Simulation summary

- BaYAlO4 in I4mm, on the lattice of BaLaAlO4: DFT-r2SCAN calculated lowest direct bandgap 4.050 eV
- fluorite-type silica: rSCAN calculated lowest direct bandgap 2.618 eV; vs measured: SiO2 (P42/mnm): optical gap = 8.75 eV (single crystal, 290 K, optical absorption threshold)
- ordered GaSb₀.₅P₀.₅ in Pmc2₁, orthorhombic, keeping the Ga₂AsP lattice: GW (G0W0@HSE06) calculated lowest direct bandgap 1.181 eV
- As₃N₅ in C2/c, monoclinic: DFT-HSE06 calculated lowest direct bandgap 3.442 eV, hole effective mass (harmonic mean over directions) 1.027 m_e
- C₁₃H₁₀N₄Se₅ in C2, monoclinic: HSE06+D3 (remark: doubtful: the cells may differ in a second way, such as a distortion that only some of them made, so their differences needn't come from the stated change) calculated lowest direct bandgap 1.632 eV
- KZnCoH₆ in P312, trigonal, under 10 GPa pressure: optB86b-vdW calculated lowest direct bandgap 1.466 eV
- scheelite lutetium orthovanadate, -3.6% (110) biaxial strain: B1WC calculated lowest direct bandgap 3.721 eV; vs measured: unstrained LuVO4 (I41/amd): band gap = 3.79 eV (normal-incidence reflectance maximum)
- TiSnS₂Se₂ in P-3m1, trigonal: HSE06+D3 calculated lowest direct bandgap 0.980 eV